Calculated properties

α-nickel(II) sulfide was studied in vdW-DF3-opt2, where its V/N equals 13.2 Å³/atom. In experiments on it, the volume is 13.71 Å³/atom (300 K, diffraction).
InVO4 (Cmcm) was studied in DFT (r2SCAN), where its G (polycrystalline average) equals 45.2 GPa, its Young's modulus of a randomly oriented polycrystal equals 116 GPa, its Poisson's ratio of a randomly oriented polycrystal equals 0.280, its elastic stiffness coefficient c<sub>11</sub> equals 216 GPa, its elastic stiffness coefficient c<sub>12</sub> equals 69.0 GPa and its elastic stiffness coefficient c<sub>13</sub> equals 77.4 GPa.
SmBiW<sub>2</sub>O<sub>9</sub> (Pnma, no. 62) was studied in SCAN, where its V/N equals 14.1 Å³/atom. Experimentally, it has a volume of 14.09 Å³/atom (293 K, diffraction).
EuAuSb (P6<sub>3</sub>/mmc, no. 194) was studied in DFT (PBEsol), where its net magnetization equals 2.33 μB/atom. In experiments on it, the saturation moment per atom is 2.28 μB (single crystal, in a saturating field, along c, Isothermal magnetization at 2 K).
antimony sulfobromide (Pnma, no. 62) (on the r2SCAN+rVV10 structure) was studied in G0W0 from PBE, where its computed band gap equals 2.47 eV. As measured, it has an optical gap of 2.22 eV (optical absorption).
alpha-manganese molybdate was studied in MS2, where its V/N equals 14.1 Å³/atom. In experiments on it, the volume is 14.23 Å³/atom (diffraction).
Within MS2, dimorphite (tetraarsenic trisulfide) (Pnma, no. 62) is found to have a V/N of 29.7 Å³/atom. In the lab, it shows a volume of 26.08 Å³/atom (diffraction).
Within PBE+U, pyrite-type MnTe2 (Pa-3) is found to have a V/N of 29.4 Å³/atom. Experimentally, it has a volume of 27.89 Å³/atom (diffraction).
Na<sub>2</sub>CdGe<sub>2</sub>Se<sub>6</sub> (Cc, no. 9) (on the r2SCAN+rVV10 structure) was studied in B3LYP (remark: it relaxed far from the starting structure), where its computed band gap equals 2.72 eV.
cementite (iron carbide) (Pnma, no. 62) was studied in revPBE+D3, where its net magnetization equals 1.35 μB/atom. Experiment gives it a saturation moment per atom of 1.2 μB (cementite, 291 K, average per Fe atom at 18 C).
hexagonal lanthanum bromide (P6<sub>3</sub>/m, no. 176) was studied in DFT-LDA, where its E<sub>f</sub> equals -2.05 eV per atom. In the lab, LaBr3 (P63/m) shows a formation enthalpy of -208 kcal/mol, or -2.25 eV/atom (298 K).
Within r2SCAN-L, alpha-germanium selenide (Pnma, no. 62) is found to have a cell length a of 11.172 Å, a cell parameter along the b axis of 3.791 Å and a c-axis lattice parameter of 4.668 Å. As measured, it has a = 10.82, c = 4.403 Å (orthorhombic black-phosphorus-like, Pnma setting, X-ray diffraction, on the paper's own axes).
Within RPBE, cesium thiocyanate (Pnma, no. 62) (remark: it relaxed far from the starting structure) is found to have a cell length a of 8.632 Å, a cell parameter along the b axis of 7.603 Å and a c-axis lattice parameter of 9.051 Å. When CsSCN (Pnma) is measured, a = 7.978, b = 6.332, c = 8.332 Å (diffraction, on the paper's own axes).
Eu<sub>2</sub>ZnGe<sub>2</sub>OS<sub>6</sub> (P-42<sub>1</sub>m, no. 113) was studied in B3LYP, where its computed band gap equals 1.98 eV. Experimentally, it has a band gap of 2.35 eV (powder, diffuse reflectance).
Pd2Si (P-62m) was studied in DFT (PBE), where its cell length a equals 6.519 Å and its c-axis lattice parameter equals 3.529 Å. Experimentally, it has a = 6.48, c = 3.42 Å (C22).
Within r2SCAN+D4, elpasolite cesium silver bismuth bromide is found to have a bulk elastic modulus of 26 GPa. When Cs2AgBiBr6 (Fm-3m) is measured, the bulk modulus is 27.3 GPa.
rhombohedral boron carbide (R-3m, no. 166) was studied in DFT (PBE), where its V/N equals 7.4 Å³/atom.
Fe<sub>3</sub>Al<sub>2</sub>Si<sub>4</sub> (Cmcm, no. 63) was studied in r2SCAN0, where its computed band gap equals 0.00 eV.
Within G0W0 from r2SCAN, plus r2SCAN's shift by spin-orbit coupling, orthorhombic antimony trisulfide (on the r2SCAN+rVV10 structure) is found to have a computed band gap of 1.85 eV. Measurements on Sb2S3 (Pnma) find a band gap of 1.7 eV (orthorhombic stibnite, single crystal, optical absorption).
cubic perovskite cesium tin chloride (on the r2SCAN+rVV10 structure) was studied in r2SCANh, where its computed band gap equals 1.18 eV. As measured, it has a band gap of 2.83 eV (cubic perovskite, powder, 300 K, UV-visible diffuse reflectance).
Within PBE0, LuCo3 (R-3m) is found to have an E<sub>f</sub> of -0.10 eV per atom.
Within vdW-DF2, GdPd (Cmcm, no. 63) is found to have a Gd spin moment of 6.92 μ_B.
chalcopyrite copper indium sulfide (I-42d, no. 122) (on the r2SCAN structure) was studied in hybrid DFT (HSE06), where its computed minimum direct band gap equals 1.20 eV. Measurements on it find a band gap of 1.5 eV (optical absorption and thermoreflectance).
Within DFT (r2SCAN), thallium(I) telluride (C2/c, no. 15) is found to have an E<sub>f</sub> of -0.37 eV per atom. Experimentally, it has a formation enthalpy of -19.2 kcal/mol (298 K).